Computed values

* tetragonal Pb<sub>2</sub>WO<sub>5</sub> (P4mm, #99): vdW-DF-cx computed band gap 2.82 eV [measured: Pb2WO5 (C2/m): optical gap 3.9 eV (at an unstated temperature, by ultraviolet and visible reflectance, on a powder)]